Simulation summary

La2CoNiBi in Pbam
functional: GGA-PBE
theoretical band gap on the k-point mesh, which may exceed the true gap (0 if below 0.1 eV): 0.00 eV

tetragonal SRO in I4/mcm, biaxially strained by -2% in the (001) plane
functional: r²SCAN
density of states within about 0.2 eV of the Fermi energy: 0.249 states/eV per atom
spin polarization P close to the Fermi level: -84.52 %
max. atomic spin moment m_s: 1.434 μB
E_strain: 10.51 meV/atom
mean in-plane stress σ_∥ (positive = tensile): -6.681 GPa
lab value: unstrained SrRuO3 (perovskite, Pnma): ordered moment 1.4 μB (for Ru, neutron diffraction)

scandium nitride (ScN) in P6₃/mmc
functional: DFT-LDA
cell length a: 3.667 Å
c-axis length: 4.423 Å
crystallographic density D_x: 3.801 g/cc
avg. NN distance r_NN: 2.117 Å
shortest center-to-vertex distance in the N coordination polyhedron: 2.117 Å
maximum first-shell bond length around nitrogen: 2.211 Å
lab value: ScN (NaCl type, Fm-3m): density 4.34 g/cm³ (298 K)

GeSb2Se2Te2 in Imm2
functional: GGA-PBEsol
V/N: 29 Å³ per atom

Cu-Al compound Cu₃Al₅ in Pmm2, uniaxially strained by -0.75% along [001]
functional: PET-OMat-S (machine-learned potential)
V/N: 14 Å³ per atom

berthierite (FeSb2S4) in Pnma, -2.4% biaxial strain in the (001) plane
functional: r²SCAN
E_strain: 9.475 meV/atom
mean in-plane stress σ_∥ (positive = tensile): -3.182 GPa

HfSn₂SSe₅, 2D sheet, biaxial strain ε_∥ = -1.5%
functional: GGA-PBEsol
electron affinity χ: 5.5 eV

CaMgCuS₃ (calcium magnesium copper sulfide) in P6̄2m
functional: GGA-PBEsol
E_f: -1.1 eV/atom

wurtzite boron arsenide
functional: PW91
remark: without LO-TO splitting
highest-frequency Γ mode without LO–TO splitting: 685 cm⁻¹
lab value: BAs (zinc blende, F-43m): highest zone-centre phonon 698 cm⁻¹ (single crystal, 294 K, Raman spectroscopy)

orthorhombic lead fluoride, biaxially strained by +1.2% in the (001) plane
functional: GGA-PBEsol
theoretical electronic band gap: 4.2 eV
lab value: unstrained PbF2 (CaF2 type, Fm-3m): band gap 5.0 eV (approximate)

RuPBr in P-6m2, at 1 GPa
functional: rVV10
magnetization M: 0.6 Bohr magnetons per atom

Ba₂LaRuO₆ (barium lanthanum ruthenium oxide) in R3̄
functional: PW91
remark: not the ground state
E_f: -2.5 eV/atom

eta-AuSn₄ in Ccce, ε_biax = -2.25% in the (001) plane, all other strains zero
functional: GGA-PBE
density of states within about 0.2 eV of the Fermi energy: 0.417 states/eV per atom
mean in-plane stress σ_∥ (positive = tensile): -3.090 GPa

LaOI in P4/nmm
functional: HSE
theoretical electronic band gap: 4.8 eV
lab value: optical gap 4.82 eV (powder, diffuse reflectance edge)

cubic perovskite lead zirconate
functional: GLLB-SC
theoretical minimum vertical band gap: 4.677 eV

rubidium cadmium fluoride (RbCdF₃) in Pm3̄m, ε_biax = -2.25% in the (110) plane, all other strains zero
functional: WC
theoretical electronic band gap: 3.1 eV

Pb2ZrSnO6 in R3m
functional: PBE0@PBE
theoretical electronic band gap: 5.1 eV

Ni-Sn-Bi compound Ni₃Sn₂Bi₂ in Cm, biaxially strained by -3% in the (010) plane
functional: DFT-LDA
V/N: 18 Å³ per atom

GeSi₂N₄ in Pm, uniaxially strained by +1.5% along [100]
functional: GFN1-xTB (tight binding)
average electron effective mass: 0.87 m₀

InGaSeTe in R3m, +3% biaxial strain in the (0001) plane, other dimensions held
functional: PET-OMAD-S+D3(BJ) (machine-learned potential)
remark: without LO-TO splitting
highest-frequency Γ mode without LO–TO splitting: 244 cm⁻¹

V2MoReS8, sheet, +3% uniaxial strain in its plane, at right angles to a shortest lattice vector
functional: r²SCAN
vacuum work function: 5.9 eV

L12 zirconium trialuminide
functional: DFT-LDA
density of states within about 0.2 eV of the Fermi energy: 0.449 states/eV per atom
mean Fermi speed: 7.123 10⁵ m/s

PtIrSi in Pm
functional: GGA-PBEsol
E_f: -0.5 eV/atom

Sc2In3AlN6 in P2/m
functional: SevenNet-l3i5 (machine-learned potential)
Voigt–Reuss–Hill shear modulus: 90.34 GPa
aggregate Young's modulus Y (VRH): 232.4 GPa
ν_VRH: 0.286
longitudinal wave velocity of the polycrystalline aggregate: 6.870 km/s
polycrystalline shear wave velocity: 3.761 km/s
Debye temperature from elastic wave velocities: 548.2 K